Task: estimate the r2SCAN result for Ta2CN (space group Amm2).
Answer: volume 11.8 Å³/atom

Q: What does PET-MAD-S 1.6 (machine-learned potential) give for cubic OsSn (space group P2₁3)?
A: The volume is 17.2 Å³/atom.

Q: What does PET-MAD-S 1.6 (machine-learned potential) give for tetragonal TaNb₆Pd (space group I4/mmm)?
A: The volume is 17.7 Å³/atom.

Q: What does vdW-DF-cx give for LiZrRuP (space group F-43m)?
A: The volume is 14.1 Å³/atom.

Task: estimate the r2SCAN+D3(BJ) result for orthorhombic RbBa₂TaO₅ (space group Immm).
Answer: volume 17.6 Å³/atom

Q: What does SevenNet-l3i5 (machine-learned potential) give for hexagonal La₂Se₂HF (space group P-6m2)?
A: The volume is 20.6 Å³/atom.

Q: What does PBEsol give for rhombohedral Sc₂CaSnO₆ (space group R3)?
A: The volume is 12.3 Å³/atom.

Task: estimate the r2SCAN+SOC result for trigonal Cu₂Ag (space group P-3m1).
Answer: volume 13.5 Å³/atom

Q: What does PBEsol give for cubic CaF₂ (space group Fm-3m) (-0.75% uniaxial strain along [110])?
A: The volume is 13.2 Å³/atom.
Experiment gives unstrained CaF2 (Fm-3m) a volume of 13.59 Å³/atom (298 K, diffraction).

Q: What does HSE06 give for orthorhombic NaTlSSe (space group I2₁2₁2₁)?
A: The volume is 30.0 Å³/atom.

Q: What does mBEEF give for Ti3HfCN3 (space group P4/mmm)?
A: The volume is 10.2 Å³/atom.

Task: estimate the r2SCAN result for TiPtZn (space group P4/nmm).
Answer: volume 15.7 Å³/atom

Q: What does rVV10 give for triclinic HgGaBr₄ (space group P-1) (at 4.5 GPa)?
A: The volume is 26.5 Å³/atom.

Task: estimate the PBEsol result for La3LuO6 (space group P3m1) (at 5 GPa).
Answer: volume 14.6 Å³/atom

Q: What does PET-OMat-S (machine-learned potential) give for rhombohedral Bi (-0.8% biaxial strain in the (11-20) plane)?
A: The volume is 36.3 Å³/atom.
Experimentally, unstrained Bi (R-3m) has a volume of 35.39 Å³/atom (diffraction).

Q: What does r2SCAN-L give for orthorhombic Pd₂B (space group Pnnm) (-1.2% biaxial strain in the (100) plane)?
A: The volume is 12.9 Å³/atom.
Experimentally, unstrained Pd2B (Pnnm) has a volume of 12.47 Å³/atom (diffraction).